DFT (r2SCAN) predicts that Sn$_{2}$Hg$_{2}$S$_{3}$Te [R3m] has a calculated minimum direct band gap of 0.319 eV.
HSEsol gives cubic nickel oxide (+1.6% biaxial strain in the (001) plane) (remark: not the ground state) a calculated electronic band gap of 2.73 eV. In experiments on unstrained NiO (rocksalt (cubic), Fm-3m), the band gap is 4.3 eV.